Calculated properties

Crystal & Space group & Theory & Mean atomic volume [Å³ per atom] & lab value \\
\hline
MgS & R3m & GGA-PBE & 23.0 & MgS (Fm-3m): volume 17.61 Å³/atom (diffraction) \\